Crystal, Space group, System, Theory, Remark, Result, measured
monoclinic Sn₄SSe₂Te, "Pm, no. 6", -, rev-vdW-DF2, -, average distance from the Sn site to the atoms in its nearest-neighbour shell 2.771 Å, -
cubic perovskite caesium magnesium fluoride, -, -, DFT (PBE), doubtful, m_h* (harmonic average over directions) 1.404 m_0, -
SrCaTiO4, I4mm, -1% biaxial strain in the (001) plane, rigid-ion Morse (force field), -, cell volume per atom 13.0 Å3/atom, -
monoclinic SnSi₂O₆, "C2, no. 5", -, DFT (PBEsol), doubtful, m_h* (harmonic average over directions) 3.073 m_0, -
monoclinic PdNi₅Al₆ intermetallic, "C2/m, no. 12", -, DFT (PBEsol), -, E_form -0.70 eV/atom, -
rhombohedral sodium platinum sulfide NaPt₂S₃, "R3̄m, no. 166", -, DFT (PBEsol), -, mass density 6.939 g cm⁻³; average nearest-neighbor distance ⟨d_NN⟩ 2.444 Å; lattice parameter a 7.053 Å; lattice parameter c 16.98 Å; mean Na-site bond distance (CN = 6) 3.050 Å, -
monoclinic lithium nickel niobium oxide Li₃Ni₄NbO₈, "C2/m, no. 12", antiferromagnetic order between adjacent (110) planes, DFT (PBE), doubtful, net magnetic moment μ 0.00 μB/atom, -
hexagonal chromium monophosphide (CrP), "P6₃/mmc, no. 194", NiAs-type before relaxation, DFT (r2SCAN), -, cell volume per atom 12.2 Å3/atom, CrP (Pnma): volume = 12.47 Å³/atom (diffraction)